Calculated properties

DFT-PBEsol gives Ge5Si7 in Cm, No. 8 (-0.5% biaxial strain in the (001) plane) a volume per atom of 21.1 Å^3/atom. PET-OMAD-S (machine-learned potential) predicts that α-titanium in P6_3/mmc, No. 194 (+1.5% uniaxial strain along [1-100]) has a volume per atom of 16.8 Å^3/atom. Experimentally, unstrained Ti (P63/mmc) has a volume of 17.66 Å³/atom (diffraction). MACE-MPA-0+D3(BJ) (machine-learned potential) gives In2AlPAs2 in Cm, No. 8 a volume per atom of 25.5 Å^3/atom. PET-OMAD-S (machine-learned potential) predicts that Li2PdP2O7 in Imma, No. 74 (+1.5% uniaxial strain along [100]) has a volume per atom of 12.6 Å^3/atom. In the lab, unstrained Li2PdP2O7 (Imma) shows a volume of 11.42 Å³/atom (diffraction). DFT-PBEsol predicts that ZrPtCo5Ge6 in Cmm2, No. 35 has a volume per atom of 13.3 Å^3/atom. EAM (force field) gives Fe4Co3 in R-3m, No. 166 a volume per atom of 11.4 Å^3/atom. PET-OMAD-S (machine-learned potential) predicts that TaSiC2 in P6_3mc, No. 186 has a volume per atom of 12.2 Å^3/atom. DFT (r2SCAN) gives Cd3MnTe4 in Pmm2, No. 25 a volume per atom of 34.3 Å^3/atom. MACE-MPA-0 (machine-learned potential) gives wurtzite aluminum nitride in P6_3mc, No. 186 (+1% biaxial strain in the (10-10) plane) a volume per atom of 10.8 Å^3/atom. In the lab, unstrained AlN (P63mc) shows a volume of 10.43 Å³/atom (diffraction). MACE-MPA-0 (machine-learned potential) predicts that PtNiAl3 in P3m1, No. 156 (+2% biaxial strain in the (0001) plane) has a volume per atom of 15.5 Å^3/atom. GFN1-xTB (tight binding) gives SnZr3S2Se6 in Pm (remark: doubtful: it relaxed to a cell whose proportions differ from the given one's by over 8%) a volume per atom of 22.4 Å^3/atom. revPBE+D3(BJ) predicts that sphalerite-type cadmium telluride has a volume per atom of 34.1 Å^3/atom. As measured, it has a volume of 34.01 Å³/atom (diffraction). DFT-PBE gives In2SbAs in P3m1 a volume per atom of 33.0 Å^3/atom. MACE-MPA-0 (machine-learned potential) gives HfLiTeSe in R3m, No. 160 (at 8 GPa) a volume per atom of 19.7 Å^3/atom. rigid-ion Morse (force field) gives strontium titanate in P4mm, No. 99 (remark: doubtful) a volume per atom of 12.1 Å^3/atom. When SrTiO3 (Pm-3m) is measured, the volume is 11.85 Å³/atom (diffraction). PBE+U gives GdNi4Si2 in P42/mnm a volume per atom of 13.6 Å^3/atom.